Within r2SCAN, tetragonal intermetallic Cr₄Ru (I4/m) (-2% (001) biaxial strain) is found to have an a-axis length of 6.309 angstrom, a c-axis length of 2.902 angstrom, a D_calc of 8.887 g/cm3, a mean nearest-neighbor separation of 2.446 angstrom, a shortest Cr–neighbor distance in the first coordination shell of 2.426 angstrom and a first-shell Cr bond distance (max.) of 2.930 angstrom.
D022 NbPd₃ was studied in r2SCAN, where its a-axis length equals 3.901 angstrom, its c-axis length equals 8.027 angstrom, its D_calc equals 11.21 g/cm3, its mean nearest-neighbor separation equals 2.758 angstrom, its shortest Nb–neighbor distance in the first coordination shell equals 2.758 angstrom and its first-shell Nb bond distance (max.) equals 2.798 angstrom. Measurements on it find a = 3.87, c = 7.96 Å (diffraction).
Within r2SCAN, tetragonal zinc tin phosphide (ZnSnP₂) (P4̄m2) (-0.8% (001) biaxial strain) is found to have an a-axis length of 3.970 angstrom, a c-axis length of 5.675 angstrom, a D_calc of 4.567 g/cm3, a mean nearest-neighbor separation of 2.405 angstrom, a shortest Sn–neighbor distance in the first coordination shell of 2.516 angstrom and a first-shell Sn bond distance (max.) of 2.516 angstrom. When unstrained ZnSnP2 (chalcopyrite, I-42d) is measured, the density is 4.53 g/cm³ (from lattice constants).
Within r2SCAN, Al3AsSb2 (P3m1) (-1.6% biaxial strain in the (0001) plane) is found to have an a-axis length of 4.187 angstrom, a c-axis length of 10.52 angstrom, a D_calc of 4.153 g/cm3, a mean nearest-neighbor separation of 2.549 angstrom, a shortest Sb–neighbor distance in the first coordination shell of 2.612 angstrom and a first-shell Sb bond distance (max.) of 2.668 angstrom.
Within r2SCAN, tetragonal intermetallic CoPt₈ (I4/mmm) (under 15 GPa pressure) (remark: doubtful: two programs disagree under PBEsol) is found to have an a-axis length of 8.166 angstrom, a D_calc of 21.04 g/cm3, a first-shell Co bond distance (max.) of 2.686 angstrom and a relative change in volume ΔV/V_0 of -4.946 %.
Within r2SCAN, Sc2Ag3 (I4/mmm) is found to have an a-axis length of 3.503 angstrom, a c-axis length of 15.61 angstrom, a D_calc of 7.170 g/cm3, a mean nearest-neighbor separation of 2.910 angstrom and an average distance between Sc and its 14 nearest neighbours of 3.130 angstrom.
Within r2SCAN, orthorhombic ordered In₀.₂Al₀.₈N (Imm2) is found to have an a-axis length of 3.162 angstrom, a lattice constant b of 15.95 angstrom, a c-axis length of 4.480 angstrom, a D_calc of 4.305 g/cm3, a mean nearest-neighbor separation of 1.909 angstrom and a shortest Al–neighbor distance in the first coordination shell of 1.879 angstrom.
Within HSE06, tetragonal Sc₂GaN₃ (scandium gallium nitride) (I4/mmm) (+1% (001) biaxial strain) is found to have an a-axis length of 3.171 angstrom, a c-axis length of 13.06 angstrom, a D_calc of 5.100 g/cm3, a mean nearest-neighbor separation of 2.123 angstrom, a shortest Sc–neighbor distance in the first coordination shell of 2.123 angstrom and a first-shell Sc bond distance (max.) of 2.283 angstrom.